Simulation summary

crystal	space group	system	experimental value	functional	computed band gap [eV]
MoB3	No. 12	-	-	r²SCAN	0.00
Li6S2Se	I4/mmm	-	-	HSE	4.09
Mg2Pb2SnS5	No. 160	at p = 3 GPa	-	HSE	0.55
SrBaNH	No. 160	-	-	r²SCAN	1.94
KVBr6	No. 216	-	-	HSE	1.29
NaIn3P2Te2	No. 115	-1% equibiaxial strain in (001)	-	vdW-DF3-opt1	0.16
Li2O	Fm-3m	-1.5% biaxial strain in the (110) plane	unstrained Li2O (Fm-3m): band gap 8.0 eV	DD-r2SCANH	8.58
InGaAlP2As	Cm	-	-	r2SCAN+D4	1.34
rutile TaO2	P42/mnm	-	TaO2 (P42/mnm): band gap 0.3 eV (film, spectroscopic ellipsometry)	HISS	0.00
In3Ga3As2Sb4	No. 156	-	-	GGA-PBEsol	0.00
KRuO3	No. 123	-	-	HSE	0.00
CsRbH2S2	No. 6	-0.75% equibiaxial strain in (100)	-	HSE	4.16
CaGeF6	No. 148	-	-	HSE	8.98
MoPb2	No. 140	-	-	GGA-PBEsol	0.00
BiIn3S2Te4	R3m	-	-	HISS	0.29
ScAlN2	No. 141	at p = 12 GPa	-	RS-DDH	1.86
CaLaAg2As2	P-3m1	-	-	HSE	0.00
Ba3In3Ge2SbO14	P321	-	-	HSE	4.27
4H-Ag	-	-1% equibiaxial strain in (0001)	unstrained Ag (phase not stated): band gap 0 eV (a metal, no gap)	optB88-vdW	0.00
Ti4ZrRh	No. 123	lattice parameters set to Hf4ZrRh values	-	r2SCAN+SOC	0.00
Lu2ZnTiO6	No. 148	lattice parameters set to La2ZnTiO6 values	-	GGA-PBEsol	3.03
ZrRu2Si2	No. 139	-	-	HSE	0.00
CS2	No. 167	-	-	r2SCAN+rVV10	3.12
Cs2SrZn2Se4	C2/m	-	-	evGW0@PBEsol	3.13